Within WC, tetragonal monostrontium ruthenate (space group #140) (+1% biaxial strain in the (110) plane, other dimensions held) is found to have an average DOS within approximately ±0.2 eV of the Fermi level of 0.515 states/eV per atom, a spin polarization P close to the Fermi level of -16.57 % and a largest on-site spin moment of 1.089 μ_B. Measurements on unstrained SrRuO3 (perovskite, Pnma) find an ordered moment of 1.4 μB (for Ru, neutron diffraction).
fergusonite yttrium orthotantalate (space group #15) (at 1.5 GPa) was studied in MACE-MPA-0 (machine-learned potential) (remark: without LO-TO splitting), where its highest Γ-point phonon frequency equals 786 cm⁻¹. When YTaO4 (C2/c) at ambient pressure is measured, the highest zone-centre phonon is 825 cm⁻¹ (powder, Raman at room temperature).
Mo₄Ta (space group #166) was studied in PBEsol (remark: without LO-TO splitting), where its highest Γ-point phonon frequency equals 246 cm⁻¹.
NbHf₂ScO₈ (space group #82) was studied in PBEsol (remark: without LO-TO splitting), where its highest Γ-point phonon frequency equals 780 cm⁻¹.
Within PBEsol, TlAlK₂I₆ (space group #146) is found to have a ΔHf of -1.11 eV/atom.
Ag₇CuGe (space group #44) was studied in SevenNet-0 (machine-learned potential), where its arithmetic mean of the Voigt and Reuss shear moduli equals 13.61 GPa, its E_VRH equals 38.88 GPa, its frequency of the highest optical mode at Γ in the computed cell equals 145.9 cm⁻¹, its alloy formation enthalpy from the I4/mmm parent compounds Cu₈Ge and Ag₈Ge equals 29.07 meV per atom, its Poisson's ratio (Voigt–Reuss–Hill average) equals 0.428 and its polycrystalline longitudinal sound velocity equals 3.379 km/s.
Within optB88-vdW, ZrTiSi2 (space group Amm2) is found to have a ΔHf of -0.74 eV/atom.
Within PBEsol, chalcopyrite BeGeAs₂ (remark: without LO-TO splitting) is found to have a highest Γ-point phonon frequency of 550 cm⁻¹.
Within PBEsol, strontium aluminosilicate (space group #147) is found to have a calculated electronic band gap of 4.90 eV.
Within SevenNet-l3i5 (machine-learned potential), Ir₂RuW (space group #40) is found to have an arithmetic mean of the Voigt and Reuss shear moduli of 106.9 GPa, an E_VRH of 291.0 GPa, a Poisson's ratio (Voigt–Reuss–Hill average) of 0.361, a polycrystalline longitudinal sound velocity of 5.099 km/s, a polycrystalline transverse sound velocity of 2.379 km/s and an elastic Debye temperature θD of 325.5 K.
In₂Zn₂CdO₆ (space group #160) was studied in PBEsol, where its bulk modulus B0 equals 138 GPa.
Within HSE06, sodium metaborate (space group #36) (+1.5% uniaxial strain along [010]) is found to have an atomic volume of 13.1 Å³/atom. Experiment gives unstrained NaBO2 (R-3c) a volume of 11.08 Å³/atom (diffraction).
Within PET-OMat-S (machine-learned potential), HfRb₂Br₆ (space group #87) is found to have an arithmetic mean of the Voigt and Reuss shear moduli of 2.76 GPa, an E_VRH of 7.33 GPa, an elastic tensor component C11 of 13.09 GPa, an elastic tensor component C12 of 3.93 GPa, an elastic tensor component C13 of 5.79 GPa and an elastic tensor component C33 of 8.28 GPa.
Within HSE06, YAu5 (space group P6/mmm) is found to have an elastic tensor component C33 of 188.1 GPa, an elastic tensor component C44 of 16.53 GPa, a Poisson's ratio (Voigt–Reuss–Hill average) of 0.395, a polycrystalline longitudinal sound velocity of 3.319 km/s, a polycrystalline transverse sound velocity of 1.380 km/s and an elastic Debye temperature θD of 170.2 K.
Within PET-OMat-S (machine-learned potential), Au3Zn2Al (space group Cmmm) is found to have a ΔHf of -0.26 eV/atom.
H₂HgF₄ (space group #12) (at 6 GPa) was studied in GW (G0W0@HSE06), where its calculated electronic band gap equals 6.14 eV.